DFT results

* Mg4In3Al5S16 (space group P-1): DFT-HSE06 calculated smallest valence-to-conduction band separation at the same k-point 3.22 eV, calculated energy gap including spin-orbit interaction 3.22 eV
* GaTeCl (space group Pnnm): DFT-HSE06 calculated smallest valence-to-conduction band separation at the same k-point 3.16 eV, calculated energy gap including spin-orbit interaction 2.85 eV
* Rb2GdYO4 (space group P2/m): DFT-HSE06 calculated smallest valence-to-conduction band separation at the same k-point 4.99 eV, calculated energy gap including spin-orbit interaction 4.89 eV
* LaSb3S6 (space group P21/m): DFT-HSE06 calculated smallest valence-to-conduction band separation at the same k-point 1.61 eV
* Ba2OTe (space group P4/nmm): DFT-HSE06 calculated smallest valence-to-conduction band separation at the same k-point 2.61 eV, calculated energy gap including spin-orbit interaction 2.37 eV [expt.: optical gap 3.0 eV (approximate value), optical gap 2.93 eV (for light polarised perpendicular to c, at an unstated temperature, by optical absorption, on a thin flake of a single crystal)]
* molybdenum oxide MoO3 (space group I-42d): DFT-HSE06 calculated smallest valence-to-conduction band separation at the same k-point 3.90 eV [expt.: MoO3 (orthorhombic alpha-MoO3, Pnma): smallest direct gap 3.2 eV (nanostructure, diffuse reflectance spectroscopy)]
* pyrochlore Cd2Nb2O7: DFT-HSE06 calculated smallest valence-to-conduction band separation at the same k-point 4.01 eV
* Na2HfO3 (space group C2/m): DFT-HSE06 calculated smallest valence-to-conduction band separation at the same k-point 6.49 eV, calculated energy gap including spin-orbit interaction 6.44 eV